First-principles data

Compound; Space group; Case; Method; Remark; Highest optical phonon frequency at Γ [cm-1]; measured
Ge5 Zn3; No. 166; -; MACE-MPA-0 (machine-learned potential); "doubtful: it relaxed to a cell whose proportions differ from the given one's by over 8%; without LO-TO splitting"; 159; -
hexagonal iron germanide; No. 191; -; HISS; without LO-TO splitting; 308; FeGe (cubic B20, P213): highest zone-centre phonon 290 cm⁻¹ (single crystal, far-infrared reflectivity)
ordered Si0.25Ge0.75; No. 160; +1.5% isotropic strain within the (0001) plane; GFN1-xTB (tight binding); without LO-TO splitting; 316; -
C3 Ge2 Si5; No. 119; +0.8% isotropic strain within the (001) plane; DFT-PBEsol; without LO-TO splitting; 714; -
W2RuCu; Cmmm; -; PET-OMAD-S (machine-learned potential); without LO-TO splitting; 232; -
BaHg2; Imma; on the lattice of BaIn2; DFT-HSE06; without LO-TO splitting; 96; -
Rh1 Sc1 Zn4; No. 216; -; DFT-PBEsol; without LO-TO splitting; 349; -
S3 Ta1 Te1 Zr1; No. 156; lattice fixed to that of TaMoS3Te; r2SCAN+D3(BJ); without LO-TO splitting; 406; -
Al6 Rh1 Zn2; No. 189; -; MACE-MPA-0 (machine-learned potential); without LO-TO splitting; 297; -
BiSbGeO5; Cm; +2.4% uniaxial strain along [001], other dimensions held; DFT-PBEsol; without LO-TO splitting; 839; -
As2 Be1 Sr2; No. 36; -; PET-OMat-S (machine-learned potential); without LO-TO splitting; 507; -
damiaoite (PtIn2); -; shear strain of +1.5% between the [110] and [001] directions; DFT-HSE06; without LO-TO splitting; 139; -
C1 Si1 Sn1; No. 44; +1.2% isotropic strain within the (001) plane; DFT-PBEsol; without LO-TO splitting; 588; -
ordered Sc0.4In0.6N; No. 44; -; MACE-MPA-0 (machine-learned potential); without LO-TO splitting; 601; -
SrNi2F6; P-31m; -; DFT-PBEsol; without LO-TO splitting; 456; -
Au1 K1 Se2; No. 127; -2% isotropic strain within the (100) plane; HISS; without LO-TO splitting; 250; unstrained Au1 K1 Se2 (P4/mbm): highest zone-centre phonon 231 cm⁻¹ (far-infrared absorption)